Computed values

Task: estimate the TM result for Pu2C3-type Y₂C₃.
Answer: mean density of states in a window of roughly ±0.4 eV centred on EF 0.346 states/eV per atom

Task: estimate the DFT (r2SCAN) result for Sc4IrNi2Zn (R-3m) (-1.5% uniaxial strain along [1-100]).
Answer: mean strain normal to the load axis 0.474 %

Task: estimate the hybrid DFT (HSE06) result for tetragonal Hg₂Zn₅S₇ (No. 119).
Answer: volume 21.5 Å³ per atom

Q: What does DFT-LDA give for In2SSeTe (Pm) (remark: doubtful: the gap is so narrow that the bands may be crossed or inverted)?
A: The theoretical lowest direct band-gap energy E_dir is 0.151 eV.

Task: estimate the CAM-B3LYP result for RaAg2SiS4 (I222) (+3.6% shear strain between [010] and [001]).
Answer: theoretical VBM–CBM gap 4.79 eV

Task: estimate the r2SCAN+rVV10 result for HfZr2STe5 (Cm) (remark: doubtful: it includes the strain energy of another functional's geometry).
Answer: E_f -1.16 eV/atom

Task: estimate the HSE03 result for monoclinic WTiTe₄ (No. 8).
Answer: mean density of states in a window of roughly ±0.2 eV centred on EF 0.521 states/eV per atom

Q: What does r2SCAN+rVV10 give for rhombohedral H₄GeNCl₃ (No. 146)?
A: The median photon energy hν for optical transitions is 7.484 eV.

Q: What does SCAN+rVV10 give for trigonal Hf₃TiC₂Te₂ (No. 164) (remark: doubtful: it includes the strain energy of another functional's geometry)?
A: The E_f is -0.91 eV/atom.

Task: estimate the DFT (r2SCAN) result for AlSr2NbO6 (P4/mmm) (P4/mmm order with 33% unlike pairs).
Answer: volume 12.0 Å³ per atom

Q: What does DFT-LDA give for LaAuAl (P-6m2)?
A: The mean density of states in a window of roughly ±0.2 eV centred on EF is 0.996 states/eV per atom and the Fermi-surface average of vF is 3.222 10⁵ m/s.

Task: estimate the AM05 result for triclinic SrC₂ (No. 2) (P1̄ starting geometry (form 2)) (remark: doubtful: it includes the strain energy of another functional's geometry).
Answer: E_f 0.11 eV/atom
When SrC2 (tetragonal, I4/mmm) is measured, the formation enthalpy is -84.5 kJ/mol (298 K).

Q: What does PET-OMat-S (machine-learned potential) give for tetragonal TiMnIrNi (No. 131) (constrained to the TiMnIrRu lattice)?
A: The bulk modulus K is 115 GPa.

Task: estimate the GFN1-xTB (tight binding) result for trigonal Pb₅MgSe₃Te₃ (No. 156) (remark: without LO-TO splitting).
Answer: highest Γ-point phonon frequency 198 cm-1

Task: estimate the HISS result for higher manganese silicide Mn₄Si₇ (uniaxially strained by -1.6% along [001]).
Answer: theoretical lowest direct band-gap energy E_dir 1.612 eV
In the lab, Mn4Si7 (P-4c2) shows a smallest direct gap of 0.9 eV (film, optical absorption).

Task: estimate the DFT (PBEsol) result for monoclinic Au₅CoCu₄Bi₂ (No. 8) (constrained to the Ni₅CoCu₄Bi₂ lattice).
Answer: mean density of states in a window of roughly ±0.4 eV centred on EF 0.501 states/eV per atom, spin polarization near EF -26.94 % and max. atomic spin moment ms 0.668 Bohr magnetons

Task: estimate the DFT (r2SCAN) result for RhIn3 (Cmcm).
Answer: density 8.941 g/cm³, average nearest-neighbor distance 2.767 Å, a-axis length 3.880 Å, b 9.727 Å, lattice parameter c 8.806 Å and min. NN distance for Rh 2.756 Å

Q: What does PET-OMat-S (machine-learned potential) give for tetragonal Ta₇Co (No. 139)?
A: The volume is 17.3 Å³ per atom.

Q: What does DFT (r2SCAN) give for cubic HfMnIr₂ (No. 225)?
A: The theoretical VBM–CBM gap is 0.00 eV.

Q: What does WC give for trigonal RbLiZrF₆ (No. 149) (remark: doubtful: it includes the strain energy of another functional's geometry)?
A: The E_f is -3.40 eV/atom.

Task: estimate the HSE06+D3(BJ) result for trigonal Ca₆SO₂F₆ (No. 162).
Answer: electron band mass 0.52 m_0

Q: What does LAK give for rhombohedral RhPdO₂ (No. 166) (uniaxially strained by -2.4% along [0001])?
A: The theoretical VBM–CBM gap is 0.00 eV.
Measurements on unstrained RhPdO2 (R-3m) find a band gap of 0 eV (metallic, no gap).

Q: What does DFT (r2SCAN) give for trigonal TaNbInSi (No. 164)?
A: The second-order elastic constant C33 is 175.3 GPa, the second-order elastic constant C44 is 114.7 GPa, the νH is 0.297, the speed of sound (longitudinal, polycrystalline) is 4.808 km s⁻¹, the speed of sound (shear waves, polycrystal) is 2.585 km s⁻¹ and the θD from elastic constants is 321.1 K.

Task: estimate the DFT (r2SCAN) result for tetragonal La₂Rh₄CoAs₃ (No. 115).
Answer: mean density of states in a window of roughly ±0.2 eV centred on EF 0.566 states/eV per atom

Q: What does hybrid DFT (HSE06) give for tetragonal SrMgPd₂Cd (No. 119)?
A: The wavenumber of the lowest-lying optical phonon at the Brillouin zone centre (negative if imaginary) is 81.70 cm-1.

Task: estimate the r2SCAN+D4 result for C2H8ClN5O (P-1) (-1.5% uniaxial strain along [001]).
Answer: volume 9.4 Å³ per atom
In the lab, unstrained C2H8ClN5O (P-1) shows a volume of 9.67 Å³/atom (120 K, diffraction).

Task: estimate the DFT (r2SCAN) result for Sc2Te3 (Fddd) (+3.6% shear strain between [100] and [001]).
Answer: strain energy 3.593 meV/atom and shear stress 1.052 GPa

Q: What does HSE12s give for hexagonal LaLi₃Al₂ (No. 191)?
A: The volume is 21.2 Å³ per atom.

Task: estimate the DFT (r2SCAN) result for monoclinic Ti₄CoNiAl₅ (No. 6) (biaxially strained by -3% in the (010) plane).
Answer: volume 14.8 Å³ per atom

Task: estimate the hybrid DFT (HSE06) result for trigonal PtI₃ (No. 150).
Answer: mean density of states in a window of roughly ±0.4 eV centred on EF 0.416 states/eV per atom

Q: What does LAK give for WAs2 (C2/m) (remark: doubtful: it includes the strain energy of another functional's geometry)?
A: The E_f is 0.06 eV/atom.

Q: What does DFT (r2SCAN) give for orthorhombic MgZn₂Hg₂Te₅ (No. 44)?
A: The electron band mass is 0.08 m_0.